{"compound": "GeSb2S4", "space_group": "R3m", "system": "lead atom occupying an antimony lattice site (site 1 of 2), 1 in 8", "method": "rev-vdW-DF2", "lattice constant a [Å]": 3.862, "lattice constant c [Å]": 37.68, "mean distance from the doped site to its 6 nearest neighbours [Å]": 2.905, "change in volume per atom [%]": -0.099}
{"compound": "NiCu2", "space_group": "C2/m", "method": "PBE", "lattice constant a [Å]": 8.403, "lattice constant b [Å]": 2.540, "lattice constant c [Å]": 7.165, "density [g/cm³]": 8.907, "mean distance to the nearest neighbour [Å]": 2.502, "β of the conventional cell [°]": 115.1}
{"compound": "HfZrNbN3", "space_group": "P21/m", "method": "PBE", "lattice constant a [Å]": 5.587, "lattice constant b [Å]": 3.183, "lattice constant c [Å]": 7.801, "density [g/cm³]": 9.688, "mean distance to the nearest neighbour [Å]": 2.221, "β of the conventional cell [°]": 90.26}
{"compound": "CuCo4AlSe8", "space_group": "F-43m", "method": "PBE", "lattice constant a [Å]": 10.14}
{"compound": "Ge7Sn", "space_group": "P3m1", "method": "PBEsol", "lattice constant a [Å]": 4.088, "lattice constant c [Å]": 13.45}
{"compound": "In2Ga4P5As", "space_group": "P1", "system": "mercury atom occupying an indium lattice site (next to 1 As and 3 P), 1 in 4", "method": "PBEsol", "lattice constant a [Å]": 3.888, "lattice constant b [Å]": 6.577, "lattice constant c [Å]": 10.51, "mean distance from the doped site to its 4 nearest neighbours [Å]": 2.502, "change in volume per atom [%]": -0.679}
{"compound": "rhombohedral bismuth", "space_group": "R-3m", "experimental value": "a = 4.55, c = 11.85 Å (R-3m), density 9.8 g/cm³ (native bismuth)", "method": "PBEsol", "lattice constant a [Å]": 4.524, "lattice constant c [Å]": 11.63, "density [g/cm³]": 10.10, "mean distance to the nearest neighbour [Å]": 3.077, "shortest distance between two atoms [Å]": 3.077}
{"compound": "SrLuCuS3", "space_group": "Cmcm", "experimental value": "a = 3.911, b = 12.95, c = 10.021 Å (298 K, diffraction, on the paper's own axes)", "method": "PBEsol", "lattice constant a [Å]": 3.843, "lattice constant b [Å]": 12.81, "lattice constant c [Å]": 9.877}
{"compound": "Ga3AlP3As", "space_group": "Cm", "method": "PBE", "lattice constant a [Å]": 6.810, "lattice constant b [Å]": 3.934, "lattice constant c [Å]": 13.05, "density [g/cm³]": 3.896, "mean distance to the nearest neighbour [Å]": 2.395, "mean distance from Ga to its 4 nearest neighbours [Å]": 2.407}
{"compound": "Ba2SrZr3O9", "space_group": "P-3m1", "system": "La substituting for Ba, 1 in 4", "method": "PBE", "lattice constant a [Å]": 5.952, "lattice constant c [Å]": 7.294, "mean distance from the doped site to its 12 nearest neighbours [Å]": 2.952, "change in volume per atom [%]": -0.443}
{"compound": "Al2CoNi", "space_group": "P4/mmm", "method": "PBEsol", "lattice constant a [Å]": 2.826, "lattice constant c [Å]": 5.761, "density [g/cm³]": 6.193, "mean distance to the nearest neighbour [Å]": 2.457, "mean distance from Al to its 14 nearest neighbours [Å]": 2.626}
{"compound": "PdNi3", "space_group": "P4/mmm", "system": "silver atom occupying a palladium lattice site, 25% Ag", "method": "PBE", "lattice constant a [Å]": 2.629, "lattice constant c [Å]": 14.16, "mean distance from the doped site to its 12 nearest neighbours [Å]": 2.672, "change in volume per atom [%]": 1.024}